Q: What does LDA give for Cu<sub>2</sub>HgTiSSe<sub>3</sub> in Cm (shear strain of +3% between the [001] and [010] directions) (remark: doubtful: the gap is so narrow that the bands may be crossed or inverted)?
A: The theoretical band gap is 0.12 eV.

Experimentally, BaAl2O4 (P63) has a band gap of 5.8 eV (approximate).
Q: What does LDA give for paraelectric barium aluminate?
A: The theoretical band gap is 3.85 eV.

Q: What does r2SCAN+D4 give for Ba2AuAs in R-3m?
A: The theoretical band gap is 0.81 eV.

Task: estimate the HSE06 result for SrMg in Pmma.
Answer: theoretical band gap 0.00 eV

Q: What does PBEsol give for Cs<sub>2</sub>CaI<sub>4</sub> in I4/mmm (biaxial ε<sub>∥</sub> = +1.6%, (001) plane)?
A: The theoretical band gap is 3.58 eV.

In the lab, MnNiO3 (rhombohedral, R-3) shows a band gap of 2.2 eV (nanostructure, UV-visible absorption).
Task: estimate the HSE06 result for ilmenite-type MnNiO<sub>3</sub> (biaxial ε<sub>∥</sub> = -1%, (0001) plane).
Answer: theoretical band gap 3.52 eV

Q: What does r²SCAN give for TiRuRhAl in P4mm?
A: The theoretical band gap is 0.00 eV.

Experiment gives Ag2CdGeS4 (orthorhombic, Pna2_1, Pna21) a band gap of 2.32 eV.
Task: estimate the HSE06 result for Ag<sub>2</sub>CdGeS<sub>4</sub> in I-4.
Answer: theoretical band gap 1.97 eV